First-principles data

According to optB88-vdW, an isolated sheet of ordered In0.5Ga0.5S0.5Se0.5 [P3m1] (3L) (remark: doubtful) has an EA of 4.79 eV. According to GGA-PBEsol, ScIn2GaO6 [R3] has a ΔEf of -2.19 eV per atom. At the SCAN level, ordered Hf0.5Ti0.5WO4 [P1] shows a density of electronic states g(E) within roughly 0.4 eV on either side of the Fermi level of 0.426 states/eV per atom. According to r2SCAN+D3(BJ), a sheet of SnGeS4 [I41/a] (2 layers) has a cleavage energy Ecl of 0.29 J m-2. According to GGA-PBE, NiRh2S4 [Fd-3m] has a ΔEf of -0.47 eV per atom. At the GGA-PBEsol level, the (100) surface of PtNiSi2 [Pmn21] (3.5 Å film) shows an E_vac − EF of 5.00 eV. At the GGA-PBE level, the (100) surface of GaAl2As3 [Imm2] (8.1 Å film) shows a calculated minimum direct energy gap of 1.381 eV. At the GLLB-SC level, magnesium dibromide [C2/m] shows a calculated bandgap of 7.54 eV. As measured, MgBr2 (P-3m1) has a band gap of 8.2 eV. At the WC level, a (111) film of NiAs2 (about 10 Å thick, with Sb for the outermost As) shows a density of electronic states g(E) within roughly 0.2 eV on either side of the Fermi level of 0.642 states/eV per atom. At the rVV10 level, MoSSe [P3m1] shows a calculated maximum gap around the Fermi energy of 0.331 eV and a calculated HOMO-LUMO energy gap ΔEHL of 0.331 eV. Measurements on MoSSe (P3m1) find a band gap of 1.96 eV (film, 1 layer, 13 K, scanning tunnelling spectroscopy). According to GGA-PBE, S substituting for N in ScGaN2 [R-3m] (1 in 14) has a unit cell dimension a of 3.178 Å, a c of 15.28 Å, an average distance from the dopant site to its 6 nearest neighbors of 2.445 Å and a ΔV_atom/V_atom of 4.568 %. According to GGA-PBEsol, Ta2NbW3C5 [P1] has a D_calc of 14.11 g/cc, a nearest-neighbor distance averaged over all atoms of 2.123 Å, a unit cell dimension a of 5.333 Å, a b-axis length of 5.372 Å, a c of 5.379 Å and an average distance d_avg from Nb to the 5 nearest atoms of 2.204 Å. According to r2SCAN+rVV10, the (11-20) surface of Zn4SSe2Te [P3m1] (10.2 Å film) has an EA of 3.64 eV. At the revTPSS level, ordered Sn0.75Ge0.25O [P21] (remark: doubtful: it includes the strain energy of another functional's geometry) shows a ΔEf of -1.22 eV per atom. At the HSE06@PBE level, a neutral Zn-on-Te antisite defect (next to 3 Mg and 1 Zn) in ordered Mg0.5Zn0.5Te [Pmn21] (32 atoms per supercell) shows a calculated HOMO-LUMO energy gap ΔEHL of 1.350 eV. At the MACE-MPA-0 (machine-learned potential) level, a neutral vacancy on the O sublattice (next to 2 Ti) in barium metatitanate [Pm] (30 atoms per supercell, pure elements as reference) shows a formation enthalpy of 5.10 eV.